HSE06, corrected for spin-orbit coupling predicts that CdMoTeO6 (space group P-421m, #113) has a formation energy of -1.47 eV/atom.

HSEsol gives cubic TlMnCl3 a calculated least direct gap of 4.92 eV.

PBE+D3 gives Sr2Bi2O5 (space group Pnma) a volume of 18.9 Å³/atom.

As measured, URu2Si2 (I4/mmm) has a highest zone-centre phonon of 434 cm⁻¹ (body-centred tetragonal, single crystal, 300 K, Raman scattering). r2SCAN+D3 gives URu2Si2 (space group I4/mmm, #139) (remark: without LO-TO splitting) a highest zone-center phonon frequency of 432 cm-1.

When NaYbS2 (R-3m) is measured, the saturation moment per atom is 0.4 μB (in a saturating field, in the basal plane, high-field magnetization). optB86b-vdW gives NaYbS2 (space group R-3m, #166) (remark: in its own antiferromagnetic order) a net magnetic moment of 0.00 μB/atom.

As measured, NaBa2Cu3S5 (C2/m) has a volume of 21.12 Å³/atom (150 K, diffraction). r2SCAN gives NaBa2Cu3S5 (space group C2/m, #12) a volume of 21.3 Å³/atom.

In experiments on Mn15Si26 (I-42d), the volume is 12.18 Å³/atom (diffraction). PBE predicts that Nowotny chimney-ladder Mn15Si26 has a volume of 12.0 Å³/atom.

Experiment gives Cs2AgF4 (phase not stated) an optical gap of 2.2 eV (charge-transfer absorption, optical absorption). revPBE+D3 gives Cs2AgF4 (space group Cmce, #64) a calculated band gap of 0.36 eV.

Measurements on GaAs (F-43m) find a shear modulus of 48.7 GPa, a Young's modulus of 117 GPa, a Poisson's ratio of 0.29 (sphalerite), a C11 of 118.8 GPa (zinc blende) and a C12 of 53.8 GPa (zincblende, 300 K, recommended value). OFR2 predicts that GaAs has an isotropic shear modulus of 45.1 GPa, an isotropic Young's modulus of 112 GPa, an isotropic Poisson's ratio of 0.246, an elastic constant C11 of 116 GPa, an elastic constant C12 of 52.7 GPa and an elastic constant C13 of 52.7 GPa.

r2SCAN+D4 gives Na2Ti3O7 (space group P21/m) (remark: the highest polar mode's) a TO phonon at Γ of 915 cm⁻¹.

As measured, CaSe (Fm-3m) has an electronic permittivity of 5.04 (rock-salt). HSE06 gives rocksalt CaSe (space group Fm-3m, #225) an electronic permittivity of 4.96.

Measurements on LiLuF4 (I41/a) find a = 5.13, c = 10.55 Å. RPBE predicts that LiLuF4 (space group I41/a, #88) has a lattice constant a of 5.275 Å and a lattice constant c of 10.819 Å.